r2SCAN run on TiReSi [P-62m] finished: atomic volume = 14.3 Å3/atom
r2SCAN+rVV10 run on BeCdSe2 [I-42d, tetragonal] finished: mass density = 5.28 g/cm^3, decomposition energy ΔEd (compound minus competing phases) = 22 meV/atom, cohesive energy of the solid = 3.46 eV/atom
r2SCAN run on Fe3Ir13 [Amm2], (011) surface finished: E_surf = 2.74 J m-2
r2SCAN+rVV10 run on WNbS4 (001) [Pm, monoclinic] finished: E_surf = 0.21 J m-2
r2SCAN run on AgPt6KB2 [P6/mmm, hexagonal] finished: magnetic moment per atom = 0.00 μB/atom
r2SCAN run on Al4SrO7 [C2/c, monoclinic] finished: incompressibility = 114 GPa
r2SCAN run on L10 PdCo finished: maximum on-site magnetic moment = 2.17 μB, magnetic polarization J = 1.06 T, unsigned degree of spin polarisation at EF = 64 %, energy of the lowest non-ferromagnetic order relative to the ferromagnetic state = 72 meV per magnetic atom; vs experiment: PdCo (alloy, Fm-3m): ordered moment 2 μB (for Co, neutron diffuse scattering), saturation moment per atom 1.165 μB (magnetic induction)
r2SCAN+rVV10 run on chalcopyrite SnZnP2 [I-42d, tetragonal] finished: formation energy from the elements = -0.27 eV/atom; vs experiment: formation enthalpy -86.6 kJ/mol